crystal, space group, system, method, result, measured
CrB-type NiB, -, uniaxial strain ∥ [010]: -3%, PBEsol, softest optical mode frequency at q = 0 (negative if unstable) 218.9 cm⁻¹, -
FeCo2PdN, "P4/mmm, tetragonal", [110]–[001] shear strain: +3.38%, HSE12s, calculated E_g 0.0 eV, -
Pt2ZrTiS4Se4, "C2/m, monoclinic", -, SevenNet-0+D3(BJ) (machine-learned potential), enthalpy of formation -0.8 eV per atom, -
GaTaO4, "F-43m, cubic", -, LDA+U, calculated E_g 4.9 eV, "GaTaO4 (P2/c): band gap 4.61 eV (powder, diffuse reflectance)"